PBE+U gives MnFe<sub>2</sub>Ta<sub>2</sub>O<sub>8</sub> in C2/c, no. 15 a unit-cell parameter a of 19.50 Å, a length of lattice vector b of 6.104 Å, a lattice constant c of 5.290 Å and a β angle of the conventional unit cell of 90.10 degrees.
DFT (PBE) predicts that tin dioxide (SnO<sub>2</sub>) in Pbcn, no. 60 (lattice parameters set to TiO<sub>2</sub> values) has a calculated band gap E<sub>g</sub> of 2.52 eV. In the lab, SnO2 (Pbcn) shows a band gap of 3.74 eV (film, optical transmission).
LAK predicts that TiCo<sub>2</sub>Ni in P4/mmm, no. 123 (remark: doubtful) has a near-Fermi-level density of states (DOS, window half-width ≈ 0.2 eV) of 0.476 states/eV per atom, an average v<sub>F</sub> of 3.363 10⁵ m/s, an electron spin polarization in an energy window around E<sub>F</sub> of -84.77 % and a max. atomic spin moment m<sub>s</sub> of 1.381 Bohr magnetons.
rigid-ion Morse (force field) predicts that ZrTi3O8 in Cmmm (+4.5% shear strain between [100] and [010]) has a strain energy per atom of 5.556 meV per atom and a τ<sub>shear</sub> of 3.581 GPa.